DFT results

We ran r²SCAN on NaLiInGaS<sub>4</sub> (space group No. 5) and found that its volume is 23.3 Å³/atom. In the lab, VTc (Pm-3m) shows a volume of 13.84 Å³/atom (diffraction). When CsCl-type VTc is calculated with r²SCAN+SOC, the volume is 13.6 Å³/atom. We ran GGA-PBEsol on SrScAgSSe<sub>2</sub> (space group No. 63) and found that its volume is 22.1 Å³/atom. When Y<sub>3</sub>CoTe (space group No. 11) is calculated with HSE12s, the volume is 26.2 Å³/atom. In experiments on SiO2 (P3121), the volume is 12.62 Å³/atom (diffraction). We ran r²SCAN+D3(BJ)-ATM on silicon(IV) oxide (space group No. 14) and found that its volume is 13.6 Å³/atom. We ran PET-MAD-S 1.6 (machine-learned potential) on BaIr2B2 (space group I4/mmm) and found that its volume is 17.8 Å³/atom. When CdSiSb2 (space group I-42d) is calculated with r²SCAN, the volume is 30.4 Å³/atom. When KCl2F (space group P4/mmm) is calculated with PET-MAD-S 1.6+D3(BJ) (machine-learned potential), the volume is 23.9 Å³/atom. When magnesium hexafluorostannate (space group No. 148) is calculated with HSE, the volume is 14.6 Å³/atom. We ran HSE06+D3 on RhPoBr (space group No. 12) and found that its volume is 25.6 Å³/atom. When Co2Pd3Pt5Cu6 (space group P1) is calculated with PET-OMat-S (machine-learned potential), the volume is 13.6 Å³/atom. When Pb10Mg2Te3Se6S3 (space group I4/mmm) is calculated with r²SCAN, the volume is 29.1 Å³/atom.